Crystal, Space group, Case, Theory, Remark, Result, experiment
CrCo2, Cmcm, -, r2SCAN meta-GGA, -, DOS near E_F (about ±0.2 eV) 1.062 states/eV per atom, -
(010) CsVO3 surface, #57, thickness t = 12.1 Å, HSE06 hybrid DFT, -, valence band maximum below the vacuum level 7.0 eV, -
TiTe, #129, "neutral interstitial Ti (Ti_i), Te-rich limit, 32-atom supercell", r2SCAN+D3(BJ), -, formation energy E_f 3.6 eV, -
Ca2Pd3AgSb4, #21, "Pd-site Zn (Zn_Pd) (5-fold site), substitution level 1/9", HSE06 hybrid DFT, -, energy of substitution 1.1 eV, -
In2GaAlP4, #38, "P-site Si (Si_P) (next to 2 Ga and 2 In), substitution level 1/24", r2SCAN meta-GGA, -, cell length a 4.011 Å; cell length b 8.000 Å; unit cell dimension c 11.47 Å; average distance from the dopant site to its 4 nearest neighbors 2.471 Å; volume change per atom 0.338 %, -
ZrGeO4, I41/a, "(101) surface, 4.4 Å film", r2SCAN meta-GGA, -, surface formation energy 1.2 J/m², -
(001) K2Pd3Te4 surface, #69, thickness t = 20.2 Å, DFT (PBEsol), -, valence band maximum below the vacuum level 3.5 eV, -
ZrMo2VS8, #25, "S-site Te (Te_S) (next to 2 Mo and 1 V), substitution level 1/16", PET-MAD-S 1.6 (machine-learned potential), doubtful: it includes the strain energy of another functional's geometry, energy of substitution 0.8 eV, -
CSi7, #12, -, PET-OMat-S (machine-learned potential), -, volume 19 Å^3/atom, -
YZrBi, I4/mmm, -, N12, -, DOS near E_F (about ±0.4 eV) 0.977 states/eV per atom, -
InAlPAs, #8, "neutral In antisite on the Al site (In_Al) (next to 1 As and 3 P), supercell size: 36 atoms, reference: pure elements", WC, doubtful: it includes the strain energy of another functional's geometry, formation energy E_f 0.6 eV, -
MgRh4NiIn2, #123, "neutral Rh antisite on the Ni site (Rh_Ni), supercell size: 32 atoms, reference: pure elements", r2SCAN meta-GGA, -, formation energy E_f 0.5 eV, -
MnAu3, P63/mmc, "(0001) surface, 11.7 Å film", r2SCAN meta-GGA, not the ground state, DOS near E_F (about ±0.2 eV) 0.323 states/eV per atom; maximum site-projected spin moment 4.534 μ_B, -
Ti2Mo3S10, #8, -, r2SCAN meta-GGA, doubtful: it includes the strain energy of another functional's geometry, ΔH_f -1.1 eV per atom, -
Pb3HfZr2O9, #156, "Pb-site Sr (Sr_Pb) (site 3 of 3), substitution level 1/9", r2SCAN meta-GGA, -, cell length a 5.878 Å; unit cell dimension c 7.308 Å; average distance from the dopant site to its 3 nearest neighbors 2.626 Å; volume change per atom -0.308 %, -
CaAu2AgZn2, P-3m1, -, PET-OMAD-S (machine-learned potential), -, ΔH_f -0.4 eV per atom, -
Mg2ZnV2O8, C2/m, -, DFT-LDA, doubtful, effective mass of electrons 3.95 m₀, -
Mn3Ge, #221, -, HSE06 hybrid DFT, -, DOS near E_F (about ±0.2 eV) 0.391 states/eV per atom; spin polarization near the Fermi level -47.30 %; maximum site-projected spin moment 3.270 μ_B, "Mn3Ge (hexagonal, breathing kagome, P63/mmc): ordered moment = 2.2 μB (for Mn, 10 K, polarized neutron diffraction)"
Mg2HgZnTe4, #156, -, PET-MAD-S 1.6 (machine-learned potential), -, volume 33 Å^3/atom, -
Ba4ZrTa3O12, #166, -, MACE-MPA-0 (machine-learned potential), -, elastic stiffness constant C44 18.68 GPa; maximum zone-centre vibrational frequency of the computational cell 651.5 cm-1; Poisson's ratio from the Hill-averaged bulk and shear moduli 0.354; longitudinal wave velocity of the polycrystalline aggregate 4.470 km s⁻¹; transverse acoustic velocity v_T in polycrystalline form 2.127 km s⁻¹; elastic Debye temperature θ_D 286.4 K, -
Mg3Zn8Sn, #156, -, DFT-LDA, -, DOS near E_F (about ±0.4 eV) 0.282 states/eV per atom, -
(001) Au4Al surface, #87, thickness t = 9.5 Å, DFT (PBEsol), -, WF 4.6 eV, -
cubic NpPd3, -, "Pd-site Zn (Zn_Pd), substitution level 1/24", DFT (PBEsol), -, cell length a 4.083 Å; average distance from the dopant site to its 12 nearest neighbors 2.876 Å; volume change per atom 0.537 %, -
(110) Sr3CaZn2 surface, #99, thickness t = 5.4 Å, MACE-MPA-0 (machine-learned potential), -, surface formation energy 0.4 J/m², -
Na4InBr5, -, "(100) film, about 14 Å thick ({310} on the underlying cubic axes), with Li for the outermost Na", optB88-vdW, -, electron affinity 2.4 eV, -
rammelsbergite (NiAs2), #58, "(100) surface, thickness t = 9.5 Å", r2SCAN+rVV10, -, WF 4.9 eV, -
(010) Au2Al surface, #36, thickness t = 8.8 Å, r2SCAN meta-GGA, -, DOS near E_F (about ±0.2 eV) 0.325 states/eV per atom, -
(11-20) ZnSe surface, #160, thickness t = 10.0 Å, mBEEF, -, calculated direct band gap 2.483 eV, "bulk ZnSe (zincblende, F-43m): band gap = 2.7 eV (298 K)"
(100) HfZr2TiO8 surface, #44, thickness t = 10.1 Å, HSE06 hybrid DFT, doubtful: a label or description may not fit the structure that was computed, calculated direct band gap 3.345 eV, -
Fe3Co2Ni2, #160, -, PET-OMat-S (machine-learned potential), -, elastic stiffness constant C11 246.9 GPa; elastic stiffness constant C12 130.6 GPa; elastic stiffness constant C13 67.26 GPa; elastic stiffness constant C33 260.7 GPa; elastic stiffness constant C44 -83.76 GPa, -
wurtzite-stannite Cu2CdSiS4, -, "Cd-site Co (Co_Cd), substitution level 1/4", r2SCAN+rVV10, -, M_tot per cell 3 μ_B; maximum site-projected spin moment 2.401 μ_B, -
MnRhCoSi, #216, -, MACE-MPA-0 (machine-learned potential), -, wavenumber of the lowest-lying optical phonon at the Brillouin zone centre (negative if imaginary) 191.6 cm-1, -